crystal  symmetry  theory  V/N [A^3/atom]  measured
CsCdNpI6  #5  r2SCAN+U  52  -
MnAu6In2  P42/mnm  r2SCAN  18  -
C19H20O4  #1  r2SCAN+rVV10  9  volume 9.29 Å³/atom (296 K, diffraction)
LiTlScCl5  #15  r2SCAN+rVV10  26  -
Tl2NbBr4F2  I4/mmm  r2SCAN+rVV10  27  -
NaCuUSe3  #63  r2SCAN  24  -
Yb2ScTaO6  P21/c  r2SCAN  12  -
SrHfPt  #129  r2SCAN  27  -
TiGa2  Cmmm  r2SCAN  15  -
Cd3F4  #65  r2SCAN  16  -
Rb2K2OsO4  #12  r2SCAN  20  -
titanium monoboride (TiB)  #63  r2SCAN  11  TiB (Pnma): volume 10.67 Å³/atom (diffraction)